Calculated properties

| crystal | space group | system | functional | result | expt. |
|---|---|---|---|---|---|
| anticotunnite lithia | - | ε_[100] = -0.8%, uniaxial | PET-OMAD-S (machine-learned potential) | volume 7.6 Å³/atom | unstrained Li2O (Fm-3m): volume 8.26 Å³/atom (diffraction) |
| Al4SiC4 | P63mc | -1.5% biaxial strain in the (0001) plane | PBEsol | energy relative to the unstrained cell 7.675 meV/atom; mean in-plane stress, positive in tension -7.532 GPa | - |